[rVV10] Sn₃MgO₄ (Amm2, no. 38), sheared by +4.5% between the [010] and [100] axes (remark: without LO-TO splitting): highest zone-center phonon frequency = 552 cm⁻¹
[PET-OMat-S (machine-learned potential)] MoAu₃ (Pmmn, no. 59) (remark: without LO-TO splitting): highest zone-center phonon frequency = 173 cm⁻¹
[PET-MAD-S 1.6 (machine-learned potential)] TiHgSe₂ (R3m, no. 160) (remark: without LO-TO splitting): highest zone-center phonon frequency = 327 cm⁻¹
[WC] Au₂HgGeS₂Te₂ (Fmm2, no. 42) (remark: without LO-TO splitting): highest zone-center phonon frequency = 324 cm⁻¹
[PET-OMat-S (machine-learned potential)] Li4AuBr5 (R3m) (remark: without LO-TO splitting): highest zone-center phonon frequency = 347 cm⁻¹
[LDA] Ba2Mg3Ge (R-3m) (remark: without LO-TO splitting): highest zone-center phonon frequency = 297 cm⁻¹
[PBEsol] BaTiP₂O₈ (P3̄m1, no. 164) (remark: without LO-TO splitting): highest zone-center phonon frequency = 1175 cm⁻¹
[PBEsol] HfPtNiZn (F4̄3m, no. 216), under biaxial strain of +2% in the (111) plane, other dimensions fixed (remark: without LO-TO splitting): highest zone-center phonon frequency = 166 cm⁻¹
[HSE06] GdVO₄ (gadolinium vanadate) (I4₁/amd, no. 141) (remark: without LO-TO splitting): highest zone-center phonon frequency = 929 cm⁻¹ [measured: highest zone-centre phonon 884 cm⁻¹ (Raman)]
[rVV10] O (oxygen) (Cmcm, no. 63), under an applied pressure of 1.5 GPa (remark: without LO-TO splitting): highest zone-center phonon frequency = 1494 cm⁻¹
[PBEsol] full-Heusler TaFe₂Al, under an applied pressure of 16 GPa (remark: without LO-TO splitting): highest zone-center phonon frequency = 380 cm⁻¹
[HSE06] chalcopyrite zinc germanium arsenide (I4̄2d, no. 122) (remark: without LO-TO splitting): highest zone-center phonon frequency = 279 cm⁻¹ [measured: highest zone-centre phonon 276 cm⁻¹ (room-temperature micro-Raman)]